DFT results

With SCAN, we obtain for Hf7CN6 (R-3m) (remark: doubtful: it includes the strain energy of another functional's geometry) a formation energy of -1.86 eV per atom. With PET-OMat-S (machine-learned potential), we obtain for C14 TaCo2 (P6_3/mmc) a formation energy of -0.22 eV per atom. Calculations on AuScAsCl (P3m1) with PBE+rVV10L (remark: doubtful: it includes the strain energy of another functional's geometry) yield a formation energy of -0.69 eV per atom. Calculations on ThIrZn (P-62m) with PBEsol yield a formation energy of -0.70 eV per atom. With PBE, we obtain for ordered W0.25Mo0.75N (P-3m1) a formation energy of -0.43 eV per atom. Calculations on ThCu2Ge2 (I4/mmm) with r2SCAN yield a formation energy of -0.52 eV per atom. Calculations on Pt6GeSi2 (P-62m) with SCAN (remark: doubtful: it includes the strain energy of another functional's geometry) yield a formation energy of -0.59 eV per atom. With r²SCAN+D3(BJ), we obtain for WSe3 (Pm-3m) a formation energy of 0.25 eV per atom. With PET-OMat-S (machine-learned potential), we obtain for Cd3Zn2S4Se (R3m) a formation energy of -0.66 eV per atom. Calculations on PbCdS2 (P-6m2) with PET-OMat-S (machine-learned potential) (remark: doubtful: it includes the strain energy of another functional's geometry) yield a formation energy of -0.35 eV per atom. With SevenNet-l3i5 (machine-learned potential), we obtain for KNbF6 (P4_2/mcm) a formation energy of -3.15 eV per atom. Calculations on Ta3V8W (R3m) with LAK (remark: doubtful: it includes the strain energy of another functional's geometry) yield a formation energy of -0.12 eV per atom. With AM05, we obtain for Ta3Mo2 (Fmmm) (remark: doubtful: it includes the strain energy of another functional's geometry) a formation energy of -0.06 eV per atom. With PW91, we obtain for ordered Si0.5Ge0.5 (P6_3/mmc) a formation energy of 0.37 eV per atom. With PBEsol, we obtain for Pb2GaSbO6 (P4/mmm) a formation energy of -1.39 eV per atom. With PET-OMat-S (machine-learned potential), we obtain for CdIn4As4S (R3m) a formation energy of -0.31 eV per atom. Calculations on rutile VO2 (spin-polarized, FM) with PBE yield a formation energy of -2.37 eV per atom. When VO2 (tetragonal, P42/mnm) is measured, the formation enthalpy is -713 kJ/mol, or -2.46 eV/atom. With LDA, we obtain for Hf3TiAlSi3 (Pm) a formation energy of -0.77 eV per atom. With MACE-MPA-0 (machine-learned potential), we obtain for TaNb3CN3 (R3m) a formation energy of -0.87 eV per atom. Calculations on InSbTe3 (C2/m) with r²SCAN+D3(BJ)-ATM (remark: doubtful: it includes the strain energy of another functional's geometry) yield a formation energy of -0.15 eV per atom. Calculations on InGaSbI (P3m1) with rev-vdW-DF2 yield a formation energy of -0.12 eV per atom. Calculations on AgCuAuSn (F-43m) with PBEsol yield a formation energy of 0.02 eV per atom. Calculations on Cd2Zn3S3Se2 (R3m) with PBE yield a formation energy of -0.68 eV per atom. Calculations on WSSe (R3m) with rev-vdW-DF2 yield a formation energy of -0.77 eV per atom. With PBE, we obtain for PbTiNAs (P3m1) a formation energy of -0.44 eV per atom. Calculations on Ti2AgIn (P4mm) with PBE (remark: doubtful: it includes the strain energy of another functional's geometry) yield a formation energy of 0.01 eV per atom. Calculations on MoO3 (Cmcm) with LDA yield a formation energy of -2.33 eV per atom. Experimentally, MoO3 (Pnma) has a formation enthalpy of -745.3 kJ/mol (298 K, Kubaschewski thermochemical tables). Calculations on Zr3Si3N8 (P-6) with PET-OMat-S+D3(BJ) (machine-learned potential) yield a formation energy of -1.21 eV per atom. Calculations on TaFeGe (P-62m) with r2SCAN (remark: doubtful: it includes the strain energy of another functional's geometry) yield a formation energy of -0.16 eV per atom. Calculations on Sc3YAlN5 (R3m) with PBE yield a formation energy of -1.62 eV per atom. With PBEsol, we obtain for ordered Mg0.5Zn0.5Se (P4/mmm) a formation energy of -0.86 eV per atom. With PBE, we obtain for Sr2HfNbO6 (P4/mmm) a formation energy of -3.10 eV per atom.